Simulation summary

Crystal; Space group; Case; experimental value; Functional; Remark; Average volume per atom [Å^3/atom]
NbSiP; P4/nmm; -; -; TPSS; -; 15.1
BeAg₂SnTe₂Se₂; C2; -; -; CAM-B3LYP; -; 27.9
Pt2Zn2Ge; P-3m1; -; -; BLYP; doubtful: it relaxed to a cell whose proportions differ from the given one's by over 8%; 18.3
Y₂ScGa₆; P6/mmm; -; -; PET-OMAD-S (machine-learned potential); -; 19.4
GeS₂; I4̄2d; -; volume 22.88 Å³/atom (diffraction); r2SCAN meta-GGA; -; 24.2
TiAu2; I4/mmm; -; volume 16.74 Å³/atom (diffraction); GGA-PBEsol; -; 16.4
HfSnO₄; C2/c; -0.75% biaxial strain in the (100) plane; -; GGA-PBEsol; -; 11.2
CsBrF₂; Pnnm; +1% biaxial strain in the (010) plane; -; GGA-PBEsol; -; 27.6
Ca4TaNbN6; C2; -; -; mBEEF; -; 13.2
Mg₂Ge₄S₃Se₃; Cm; -; -; MACE-MPA-0 (machine-learned potential); -; 21.6
TaRhAu2; P4/mmm; -; -; GGA-PBEsol; -; 16.1
TaPdNi₂Ge₂; P4mm; -; -; GGA-PBEsol; -; 13.8
Y₃CuAl₃Sn₂; P6̄2m; -; -; MS-B86bl; -; 21.9
Hf₂PtH₂; I4/mmm; -; -; r2SCAN meta-GGA; -; 12.5
Sr₂CdAu; Amm2; -; -; WC; -; 30.9
Cs₂NaLiS₂; P4̄m2; -; -; PET-OMat-S (machine-learned potential); -; 29.2